sulvanite-type Cu3TaS4 (P-43m)
functional: r2SCAN
calculated energy band gap: 2.09 eV
experiment: band gap 2.83 eV (powder, optical spectroscopy)

triclinic ordered W$_{0.25}$Mo$_{0.75}$S$_2$ (P1)
functional: HSE06
calculated widest band gap in the vicinity of the Fermi level: 1.333 eV
calculated energy of the lowest unoccupied state relative to the highest occupied state: 1.333 eV

tetragonal CuGa$_5$Se$_8$ (P$\bar{4}$2m), neutral point defect $\mathrm{Vac_{Se}}$ (next to 3 Ga), 28-atom host supercell, chemical potentials taken from the elemental phases
functional: PBEsol
energy of formation: 2.54 eV

full-Heusler MnNi$_2$Sb
functional: PBEsol
volume: 13.3 Å³/atom
experiment: volume 13.50 Å³/atom (diffraction)

trigonal In$_5$AlN$_6$ (P3m1), neutral point defect $\mathrm{Al_{In}}$ (site 5 of 5), 36-atom host supercell, chemical potentials taken from the elemental phases
functional: PBEsol
energy of formation: -2.79 eV

rutile ruthenium(IV) oxide, neutral point defect $\mathrm{Vac_{O}}$, supercell size: 24 atoms
functional: PBEsol
DOS within ~0.4 eV of E$_F$: 0.698 states/eV per atom

trigonal copper iodide (P3m1), 2D slab, 2L
functional: HSE06
calculated energy band gap: 3.08 eV
experiment: bulk CuI (F-43m): band gap 2.95 eV (298 K)

cubic tin(II) telluride, neutral point defect $\mathrm{Vac_{Te}}$, 32-atom simulation cell, Sn-rich chemical potentials
functional: MACE-MPA-0 (machine-learned potential)
energy of formation: 1.13 eV

BiSbSe2Te, sheet
functional: r2SCAN
ionisation energy: 5.74 eV

zinc-blende Si$_{0.5}$Ge$_{0.5}$ (110) surface, H-terminated 5.9 Å slab
functional: PBE
ionisation energy: 4.80 eV

1T-tin(IV) selenide, 2D slab, 1-layer slab
functional: LDA
conduction band minimum below the vacuum level: 5.46 eV
experiment: SnSe2 (P-3m1): electron affinity 5.18 eV (n-type)

γ-germanium(IV) nitride (Fd$\bar{3}$m), point defect $\mathrm{Al_{Ge}}$ (4-fold site), 1 of 12 replaced
functional: r2SCAN
calculated widest band gap in the vicinity of the Fermi level: 2.279 eV
calculated energy of the lowest unoccupied state relative to the highest occupied state: 0.000 eV